First-principles data

- SmMn2Si2 (I4/mmm): r2SCAN (remark: 4f moments left out) magnetic moment 0.00 Bohr magnetons per atom
- MgTe (Pnnm): r²SCAN+rVV10 average volume per atom 33.8 A^3/atom; vs experiment: MgTe (P63mc): volume = 32.42 Å³/atom (diffraction)
- PaYbO3 (Pnma, orthorhombic): HSE06 theoretical energy band gap 1.84 eV
- Rb5GeO3N2H3 (P-1, triclinic): G0W0@r²SCAN, before the exciton theoretical fundamental gap from G0W0 without electron–hole interaction 4.06 eV
- AuCu4Pd5Ni2 (Pmma, orthorhombic): r2SCAN (remark: the magnetic order is undecided) maximum local moment m_max 0.91 μ_B, J_s 0.00 T, magnitude of the spin polarization at the Fermi level 0.00 %, energy advantage of parallel spin alignment over the best alternative arrangement -2 meV per magnetic atom
- Mo2AlN5 (P-1, triclinic): r2SCAN average volume per atom 14.1 A^3/atom
- GaMn2ThSi (I4mm, tetragonal): r2SCAN magnetic moment 0.00 Bohr magnetons per atom
- AlSc2 (P6_3/mmc, hexagonal): r2SCAN theoretical density 3.04 g/cm3, atomization energy per atom 4.26 eV per atom, Fermi-level density of states 0.902 per eV per atom
- simple cubic Bi (Pm-3m), no spin: r²SCAN+rVV10 average volume per atom 33.8 A^3/atom; vs experiment: Bi (R-3m): volume = 34.99 Å³/atom (4 K, diffraction)
- Mo2Cu3O9 (P-1, triclinic): r²SCAN+U formation energy -1.45 eV per atom
- Al36BeF37 (P3, trigonal), non-spin-polarized: r2SCAN theoretical density 2.93 g/cm3, atomization energy per atom 4.78 eV per atom, Fermi-level density of states 0.115 per eV per atom
- TaTi3ZrN5 (R3m, rhombohedral): r2SCAN average volume per atom 10.2 A^3/atom
- In2SiSe5 (Pc, monoclinic): r²SCAN+rVV10 formation energy -0.60 eV per atom
- A15 W3Si (Pm-3n, cubic): r2SCAN theoretical energy band gap 0.00 eV; vs experiment: band gap = 0 eV (A15, a metal, no gap)
- HfO5C2 (Pnna, orthorhombic): r²SCAN+rVV10 magnetic moment 0.00 Bohr magnetons per atom
- IrHfAg2O5 (P4_2/mcm, tetragonal): r2SCAN maximum local moment m_max 0.98 μ_B, J_s 0.00 T, energy advantage of parallel spin alignment over the best alternative arrangement -66 meV per magnetic atom
- BiAl2Sb (Pna2_1, orthorhombic): r²SCAN+rVV10 formation energy -0.10 eV per atom
- AlFe2NbC2 (P6_3/mmc, hexagonal): PBEsol modulus of rigidity 90 GPa, Young's modulus (Y) 238 GPa
- NiGa (P213), (210) surface, no spin: PBEsol work function φ 4.74 eV
- Mn3NiLa4O12 (P-1, triclinic): r²SCAN+U fit to orders, Monte Carlo Curie temperature from exchange parameters fitted to energies of magnetic configurations 655 K
- InCa3SbTe3(1 0 0) (Pm-3m, cubic): r²SCAN+rVV10 surface energy γ 0.45 J/m²
- Ti4Zn3CuN8 (P1, triclinic): r2SCAN bulk modulus 167 GPa
- CdTiRbAs2 (Imma, orthorhombic): r2SCAN theoretical density 4.78 g/cm3, E_compound − E_competing phases 84 meV per atom, atomization energy per atom 3.11 eV per atom, Fermi-level density of states 0.22 per eV per atom
- Au2PdV2 (Immm, orthorhombic): r2SCAN bulk modulus 145 GPa